Simulation summary

Crystal; Symmetry; System; Method; Remark; Result; experiment
BiSbOTe2; #36; -; EV93; -; mean electron effective mass 0.18 electron masses; -
BaRh3Pb2; #191; -; rev-vdW-DF2; -; computed band gap 0.00 eV; -
H-type lanthanum disilicate; -; -; r2SCAN; -; volume 13.2 Å³ per atom; volume = 13.17 Å³/atom (diffraction)
Zr2TaNbGe2; Immm; +2.4% biaxial strain in the (001) plane, other dimensions held; r2SCAN; doubtful: the average over energy may be far from the value at the Fermi level itself, and can even change the other way; density of states within about 0.2 eV of the Fermi level 0.475 states/eV per atom; -
Ru3Pt2Ni; P3m1; -; HSE06; -; density of states within about 0.2 eV of the Fermi level 0.756 states/eV per atom; -
HfZrVN2; #8; -; MACE-MPA-0 (machine-learned potential); -; "shear modulus (Hill average) 108.0 GPa; Young's modulus (Hill average) 278.2 GPa; Poisson's ratio (Hill average) 0.289; longitudinal speed of sound in a polycrystal 6.355 km/s; transverse speed of sound in a polycrystal 3.464 km/s; elastic Debye temperature 490.9 K"; -
Ag4SeF2; #11; -; r2SCAN; -; formation energy -0.71 eV per atom; -
Sc2TiZnN; #123; -3% uniaxial strain along [001]; PBEsol+DMFT; -; computed band gap 0.00 eV; -
Co2NiIn3; #139; I4/mmm order with 56% unlike pairs; MACE-MPA-0 (machine-learned potential); -; volume 15.4 Å³ per atom; -
YHfPt2; #123; -; SOGGA; -; volume 19.1 Å³ per atom; -
Nb2Ni2Zn3; C2/m; +2% uniaxial strain along [010], other dimensions held; r2SCAN; -; "density of states within about 0.2 eV of the Fermi level 0.624 states/eV per atom; energy relative to the unstrained cell 3.625 meV/atom; uniaxial stress, positive in tension 4.532 GPa"; -
MnRuGe; #194; on the lattice of MnCoGe; PBEsol; -; net magnetic moment 0.81 μB per atom; -